DFT-PBEsol run on trigonal Cr2TiW2N5 (P3m1) finished: volume = 9 Å³ per atom
PET-OMat-S (machine-learned potential) run on AlB2-type ZrB2, -3% [1-100] uniaxial strain, lateral dimensions fixed finished: energy relative to the unstrained cell = 16.76 meV/atom, uniaxial stress, positive in tension = -17.89 GPa
DFT-PBEsol run on tetragonal FeCo8 (I4/mmm), uniaxial strain ε = +1.6% along [100] finished: volume = 11 Å³ per atom
HSE06+D3(BJ) run on ScHSSe (Cmc21), +3% biaxial strain in the (010) plane finished: mean electron mass = 0.91 electron masses
DFT-PBEsol run on Pt5Sn2 (P4/mmm), +2% uniaxial strain along [110] finished: density of states within about 0.2 eV of the Fermi level = 0.208 states/eV per atom, energy relative to the unstrained cell = 4.146 meV/atom, uniaxial stress, positive in tension = 3.528 GPa
DFT (r2SCAN) run on orthorhombic KTl3I4 (Cmmm) finished: shear modulus (Hill average) = 6.31 GPa, Young's modulus (Hill average) = 16.62 GPa, Poisson's ratio (Hill average) = 0.317, longitudinal speed of sound in a polycrystal = 2.077 km/s, transverse speed of sound in a polycrystal = 1.075 km/s
DFT (LDA) run on monoclinic ordered Mg0.5Hg0.5Se (C2/c) finished: energy of formation = -0.7 eV per atom
hybrid DFT (HSE06) run on hexagonal SrCoSb (P63/mmc) (remark: doubtful: the run may have ended in a false, metastable or unconverged electronic or spin state) finished: energy of formation = -0.1 eV per atom
PET-OMat-S (machine-learned potential) run on tetragonal K2ZnCl2Br2 (I4/mmm) (remark: without LO-TO splitting) finished: top optical phonon = 190 cm⁻¹
DFT (r2SCAN) run on monoclinic Sr3MoO6 (C2/m), uniaxial strain ε = -2.25% along [010] finished: volume = 15 Å³ per atom
DFT (r2SCAN) run on monoclinic TaNb2VO10 (Cm) finished: energy of formation = -2.8 eV per atom
DFT (r2SCAN) run on tetragonal BaYCuNiO5 (P4mm) finished: volume = 12 Å³ per atom
DFT (r2SCAN) run on tetragonal SrEu4Mg (P4/mmm) (remark: doubtful: the average over energy may be far from the value at the Fermi level itself, and can even change the other way) finished: density of states within about 0.2 eV of the Fermi level = 1.404 states/eV per atom, spin polarisation near the Fermi level = 44.90 %
DFT (r2SCAN) run on orthorhombic ordered Ga0.8Al0.2As0.6Sb0.4 (Imm2), -0.75% (100) biaxial strain finished: energy relative to the unstrained cell = 1.307 meV/atom, mean in-plane stress, positive in tension = -1.071 GPa
DFT (r2SCAN) run on monoclinic ordered Si1.5Ge0.5C3 (Cm), uniaxial strain ε = -2.4% along [100] finished: lattice constant a = 9.908 Å, lattice constant b = 3.016 Å, lattice constant c = 7.381 Å, density = 3.922 g/cm³, mean distance to the nearest neighbour = 1.713 Å, shortest distance from Si to its first shell of neighbours = 1.873 Å
DFT (r2SCAN) run on SrHfTeO6 (P312), on the lattice of SrPtTeO6 finished: computed band gap = 3.9 eV
DFT-PBEsol run on hexagonal Ga4SiC4 (P63mc) finished: energy of formation = 0.4 eV per atom
DFT-PBEsol run on U3O8 (Cmmm) finished: net moment = 0.2 μB per atom
M11-L run on monoclinic ordered Sr0.5Ca0.5N2 (C2), at 2 GPa finished: density of states within about 0.2 eV of the Fermi level = 0.455 states/eV per atom
SCAN+rVV10 run on tetragonal Ir4HgAl3 (P4/mmm) finished: density of states within about 0.2 eV of the Fermi level = 0.204 states/eV per atom
hybrid DFT (HSE06) run on monoclinic Cu7Sn3 (C2/m) finished: density of states within about 0.2 eV of the Fermi level = 0.242 states/eV per atom
LAK run on PbNiC2O6 (R-3m), at 5 GPa finished: computed band gap = 2.7 eV
HSE06+D3(BJ) run on C32H16O6 (P21/c), at 3 GPa (remark: doubtful: the cell isn't fully relaxed) finished: computed smallest direct gap = 1.476 eV
hybrid DFT (HSE06) run on rhombohedral LaZnSbS (R-3m) finished: computed band gap = 0.3 eV
PET-OMAD-S (machine-learned potential) run on tetragonal Pd5TlSb (P4/mmm) finished: lowest optical phonon at the zone centre (negative if imaginary) = 82.01 cm⁻¹
PET-OMat-S (machine-learned potential) run on 1T-PdTe2, +1.5% (10-10) biaxial strain finished: volume = 26 Å³ per atom [experimental value: unstrained PdTe2 (P-3m1): volume = 23.90 Å³/atom (113 K, diffraction)]
DFT (r2SCAN) run on hexagonal TaN (P63mc) finished: density of states within about 0.2 eV of the Fermi level = 0.187 states/eV per atom
PBEsol+DMFT run on B27-TiB, +2.4% (010) biaxial strain finished: largest lasting moment of a d shell in the paramagnet = 0.114 μB, largest instantaneous moment of a d shell = 1.576 μB, mass enhancement of the quasiparticles = 1.149
r2SCAN+D4 run on AsSeBr (P63mc) finished: volume = 26 Å³ per atom
DFT (r2SCAN) run on Cd2Hg4S3Se3 (P3m1), +2.4% biaxial strain in the (0001) plane (remark: doubtful: the gap is so narrow that the bands may be crossed or inverted) finished: computed smallest direct gap = 0.021 eV
DFT (r2SCAN) run on rhombohedral Ga7PAs6 (R3m), using the Al7PAs6 cell parameters finished: mean distance to the nearest neighbour = 2.436 Å, mean distance from the Ga site to its 4 nearest neighbours = 2.445 Å
PBEsol+DMFT run on monoclinic RhSb2 (P21/c), uniaxial strain ε = -1.2% along [100] finished: computed band gap = 0.0 eV